Computed values

TPSS run on Sr2SnRuO6 (I4/m), N substituting for O (6-fold site), 16.7% N finished: mean density of states in a window of roughly ±0.4 eV centred on EF = 0.388 states/eV per atom, spin polarisation of the electronic states near the Fermi level = 40.60 %, total magnetic moment per cell = 1.009 μB, maximum local spin moment = 0.562 μB
r2SCAN run on NaScBi2Sb2 (Amm2), Pb substituting for Bi (8-fold site), 25% Pb finished: mean density of states in a window of roughly ±0.4 eV centred on EF = 0.344 states/eV per atom
SCAN run on trigonal TaNBr (P3m1) finished: mean density of states in a window of roughly ±0.4 eV centred on EF = 0.402 states/eV per atom
LDA run on Co (Fm-3m) finished: mean density of states in a window of roughly ±0.4 eV centred on EF = 1.299 states/eV per atom, spin polarisation of the electronic states near the Fermi level = -45.77 %, maximum local spin moment = 1.607 μB; vs observed: Co (cubic close-packed (fcc), nanocrystalline, Fm-3m): ordered moment 1.8 μB (film, 21.6 nm, for Co, 300 K, SQUID magnetometry)